## ordered Co$_{3}$Si$_{0.5}$Ge$_{1.5}$ (space group Cm, monoclinic)
GGA-PBEsol results
DOS near E$_{F}$ (about ±0.2 eV): 0.455 states/eV per atom

## Mo$_{2}$GaC MAX phase
MS0 results
DOS near E$_{F}$ (about ±0.2 eV): 0.528 states/eV per atom

## Mn$_{3}$Cu$_{2}$Cd$_{3}$ (space group Immm, orthorhombic)
GGA-PBEsol results
DOS near E$_{F}$ (about ±0.2 eV): 0.760 states/eV per atom
near-E$_{F}$ spin polarization: -53.02 %
largest atomic spin magnetic moment: 3.556 Bohr magnetons

## half-Heusler TiNiGe, +2.4% [111] uniaxial strain
HSEsol results
computed min. direct gap: 1.688 eV
orientationally averaged effective hole mass (harmonic average): 0.720 mₑ
strain energy: 7.083 meV/atom
uniaxial normal stress (compression negative): 6.394 GPa

## NiPt$_{4}$Al$_{5}$ (space group P3m1, trigonal)
mBEEF results
DOS near E$_{F}$ (about ±0.2 eV): 0.396 states/eV per atom

## FeMn$_{2}$Ni (space group P2/m, monoclinic), lattice fixed to that of FePd$_{2}$Ni
GGA-PBEsol results
avg. NN distance r$_{NN}$: 2.604 Å
Mn-site bond length averaged over the 12 nearest neighbours: 2.639 Å

## Ca$_{2}$CoO$_{3}$Br (space group P4/nmm, tetragonal)
rVV10 results
remark: without LO-TO splitting
ω$_{max}$(Γ): 677 cm⁻¹

## C2H10N2O5 (space group P21212), at 2 GPa
HSE06+D3(BJ) results
computed energy band gap: 5.1 eV

## ordered Hf$_{1.5}$Ti$_{0.5}$BiAs (space group P3m1, trigonal)
r²SCAN results
DOS near E$_{F}$ (about ±0.4 eV): 0.349 states/eV per atom

## Zn2Si2P3Sb (space group C2)
GGA-PBEsol results
mean atomic volume: 21 Å3/atom

## Ba2CuOsO6 (space group I4/m)
SevenNet-0 (machine-learned potential) results
mean atomic volume: 14 Å3/atom

## K$_{2}$SnBrI$_{3}$ (space group I4mm, tetragonal)
HSE results
mean atomic volume: 48 Å3/atom

## Mg$_{2}$SnTe$_{4}$ (space group I$\bar{4}$2m, tetragonal)
r²SCAN results
orientationally averaged effective hole mass (harmonic average): 0.481 mₑ
Hill shear modulus: 10.61 GPa
aggregate Young's modulus Y (VRH): 27.39 GPa
second-order elastic constant C$_{11}$: 30.28 GPa
second-order elastic constant C$_{12}$: 12.55 GPa

## GdPd$_{2}$P$_{2}$ (space group I4/mmm, tetragonal)
GGA-PBEsol results
DOS near E$_{F}$ (about ±0.2 eV): 0.324 states/eV per atom
near-E$_{F}$ spin polarization: -12.87 %
largest atomic spin magnetic moment: 6.735 Bohr magnetons

## CrPS$_{2}$ (space group C2/m, monoclinic)
HSE12s results
mean atomic volume: 18 Å3/atom

## PAt3 (space group R-3)
HSE06+D3(BJ) results
computed energy band gap: 2.2 eV

## TaRh$_{2}$Co (space group Ama2, orthorhombic)
HSE results
remark: doubtful: the cells may be in different spin or electronic states, so their differences needn't come from the stated change
mean atomic volume: 13 Å3/atom

## Mg$_{3}$WNi$_{12}$ (space group P4/mmm, tetragonal)
SevenNet-l3i5 (machine-learned potential) results
mean atomic volume: 12 Å3/atom

## CsZnP (space group P$\bar{6}$m2, hexagonal)
optB88-vdW results
orientationally averaged effective hole mass (harmonic average): 0.235 mₑ
Hill shear modulus: 26.43 GPa
aggregate Young's modulus Y (VRH): 65.27 GPa
second-order elastic constant C$_{11}$: 94.47 GPa
second-order elastic constant C$_{12}$: 29.67 GPa

## uranium trioxide (space group P2$_{1}$2$_{1}$2$_{1}$, orthorhombic), +3.6% shear, axes [100] and [010]
r²SCAN results
strain energy: 5.266 meV/atom
shear stress: 3.429 GPa

## ordered Mg$_{0.5}$Cd$_{0.5}$Se (space group R3m, rhombohedral)
optPBE-vdW results
mean atomic volume: 29 Å3/atom

## monoclinic AgCNS, +6.75% shear, axes [100] and [010]
HSE results
computed energy band gap: 3.5 eV
experimental value: AgCNS (C2/c): band gap 3.4 eV (powder, nanostructure, diffuse reflectance)

## cuprous oxide (space group Fd$\bar{3}$m, cubic)
r²SCAN+rVV10 results
mean atomic volume: 24 Å3/atom
experimental value: Cu2O (Pn-3m): volume 12.96 Å³/atom (diffraction)

## LuNdO$_{2}$ (space group R$\bar{3}$m, rhombohedral)
SevenNet-0 (machine-learned potential) results
frequency of the lowest Γ-point optical mode (negative values denote imaginary frequencies): 84.02 cm⁻¹